{"compound": "LaAsO3", "space_group": "R3m", "method": "DFT-HSE06", "B_0 [GPa]": 56}
{"compound": "Pd₃AgSn₂Sb₆", "space_group": "No. 148", "method": "MACE-MPA-0 (machine-learned potential)", "B_0 [GPa]": 66}
{"compound": "ScPdGa", "space_group": "No. 187", "method": "DFT-PBEsol", "B_0 [GPa]": 113}
{"compound": "SrCa₂Sn₄", "space_group": "No. 71", "method": "DFT-r2SCAN", "B_0 [GPa]": 38}
{"compound": "RuSi₂", "space_group": "No. 123", "method": "DFT-r2SCAN", "B_0 [GPa]": 190}
{"compound": "LaMnSiN", "space_group": "No. 129", "method": "DFT-r2SCAN", "remark": "doubtful", "B_0 [GPa]": 113}
{"compound": "RuAl4Ni5", "space_group": "P3m1", "method": "PET-OMat-S (machine-learned potential)", "B_0 [GPa]": 130}
{"compound": "O1-NiO2", "space_group": "P-3m1", "system": "started as C2/m", "method": "rev-vdW-DF2", "B_0 [GPa]": 74}
{"compound": "wurtzite ZnTe", "method": "WC", "B_0 [GPa]": 51, "experiment": "ZnTe (cubic ZnS type, F-43m): bulk modulus 51 GPa (mean cation polyhedral modulus, equals crystal's by symmetry)"}
{"compound": "In₃BiO₇", "space_group": "No. 63", "method": "SevenNet-0 (machine-learned potential)", "B_0 [GPa]": 152}
{"compound": "SrNi₂In₂", "space_group": "No. 12", "method": "DFT-PBEsol", "B_0 [GPa]": 64}
{"compound": "RbKPb₂As₂", "space_group": "No. 156", "method": "DFT-PBEsol", "B_0 [GPa]": 23}
{"compound": "AuCu3-type LaSn₃", "method": "MACE-MPA-0 (machine-learned potential)", "B_0 [GPa]": 52, "experiment": "bulk modulus 51.5 GPa (295 K, from elastic constants of the neutron phonon dispersion)"}
{"compound": "CrMn₂AuN", "space_group": "No. 123", "method": "PET-OMat-S (machine-learned potential)", "B_0 [GPa]": 136}
{"compound": "Sc₂SbPO₆", "space_group": "No. 160", "method": "SevenNet-0 (machine-learned potential)", "B_0 [GPa]": 63}
{"compound": "LaZnGe", "space_group": "No. 194", "method": "DFT-HSE06", "B_0 [GPa]": 75}
{"compound": "MoW₂Ge", "space_group": "No. 40", "method": "PET-OMat-S (machine-learned potential)", "B_0 [GPa]": 255}
{"compound": "Sc3Sn", "space_group": "Pm-3m", "system": "on the lattice of Ti3Sn", "method": "DFT-r2SCAN", "B_0 [GPa]": 153}
{"compound": "FePt₂Co", "space_group": "No. 47", "method": "PET-OMat-S (machine-learned potential)", "B_0 [GPa]": 68}
{"compound": "NiAs-type NbS", "method": "DFT-PBEsol", "B_0 [GPa]": 200}
{"compound": "W₂Mo₂S₅Te₃", "space_group": "No. 156", "method": "PET-OMat-S+D3(BJ) (machine-learned potential)", "B_0 [GPa]": 61}
{"compound": "MgSnCl₆", "space_group": "No. 149", "method": "PBEsol+D3", "B_0 [GPa]": 43}
{"compound": "Lu₂Re₂C₃", "space_group": "No. 12", "method": "SevenNet-l3i5 (machine-learned potential)", "B_0 [GPa]": 162}
{"compound": "MgCrFe₂B₄", "space_group": "No. 47", "method": "DFT-PBEsol", "B_0 [GPa]": 193}